Calculated properties

| formula | space group | theory | volume [Å³/atom] | expt. |
|---|---|---|---|---|
| MnAu5Al intermetallic | P4/mmm, no. 123 | r2SCAN meta-GGA | 17.6 | - |
| MgGaAlTe3Se | P1, no. 1 | r2SCAN+rVV10 | 30.3 | - |
| Y5IrAu4 intermetallic | P4/mmm, no. 123 | r2SCAN meta-GGA | 22.4 | - |
| AgGaI3Br | P1, no. 1 | r2SCAN+rVV10 | 36.7 | - |
| Y2ScMg6 | P6/mmm | r2SCAN meta-GGA | 25.3 | - |
| La2Si | P-62m | r2SCAN meta-GGA | 29.4 | - |
| Rb2Ge2S5 | C2/c, no. 15 | r2SCAN+rVV10 | 28.4 | - |
| Mn2Co5GeB2 | P4/mbm, no. 127 | r2SCAN meta-GGA | 10.2 | - |
| KNaReCl6 (potassium sodium rhenium chloride) | P-31c, no. 163 | r2SCAN+rVV10 | 27.9 | - |
| Y4IrGe8 | Pmm2 | r2SCAN meta-GGA | 20.9 | - |
| K2LiCoH6 (potassium lithium cobalt hydride) | P-3m1, no. 164 | r2SCAN meta-GGA | 12.7 | - |
| manganese tris(metaphosphate) (MnP3O9) | P-1, no. 2 | r2SCAN+U | 12.5 | MnP3O9 (Pccn): volume = 12.66 Å³/atom (diffraction) |
| Ag(XeF2)2(PF6) | I4/mcm, no. 140 | r2SCAN+rVV10 | 15.3 | - |
| CeNi2Al3 intermetallic | P6/mmm, no. 191 | r2SCAN meta-GGA | 16.1 | - |
| Ca3TiNb3N8 (calcium titanium niobium nitride) | R-3m, no. 166 | r2SCAN meta-GGA | 12.5 | - |
| ScMnAl5 | P4/mmm | r2SCAN meta-GGA | 16.9 | - |
| Y3AsS6 | Cmc21 | r2SCAN meta-GGA | 23.9 | - |
| C12H28O4P2S4 | P-1, no. 2 | r2SCAN+rVV10 | 10.0 | - |
| Ag3V4S8 | Cm | r2SCAN meta-GGA | 18.7 | - |
| Co2O(CO3)2 | C2 | r2SCAN+U | 16.6 | - |
| Sr2CrN3 | Cmcm | r2SCAN meta-GGA | 16.3 | Sr2CrN3 (P-1): volume = 15.60 Å³/atom (173 K, diffraction) |
| CuTc2O8 (copper technetium oxide) | P-1, no. 2 | r2SCAN+rVV10 | 14.1 | - |
| Sc8As3PS4 | R-3m, no. 166 | r2SCAN meta-GGA | 18.9 | - |
| Y4GaTeSe2 | P2/m, no. 10 | r2SCAN+rVV10 | 25.7 | - |
| Rh2ZrAl intermetallic | P4/mmm, no. 123 | r2SCAN meta-GGA | 15.4 | - |
| Sc2Pd intermetallic | P-62m, no. 189 | r2SCAN meta-GGA | 20.7 | - |
| CuZn3W4O16 | P2 | r2SCAN meta-GGA | 10.9 | - |
| BaTa4S8 (barium tantalum sulfide) | P-1, no. 2 | r2SCAN+rVV10 | 20.7 | - |
| NaPbAuS2 (sodium lead gold sulfide) | P2/c, no. 13 | r2SCAN+rVV10 | 24.4 | - |
| RbAg3ZrS4 (rubidium silver zirconium sulfide) | P-43m, no. 215 | r2SCAN+rVV10 | 27.8 | - |
| BaMgAu4Ga2 | R-3m | r2SCAN meta-GGA | 21.3 | - |
| Hf2NbRu5B2 (hafnium niobium ruthenium boride) | P4/mbm, no. 127 | r2SCAN meta-GGA | 13.7 | - |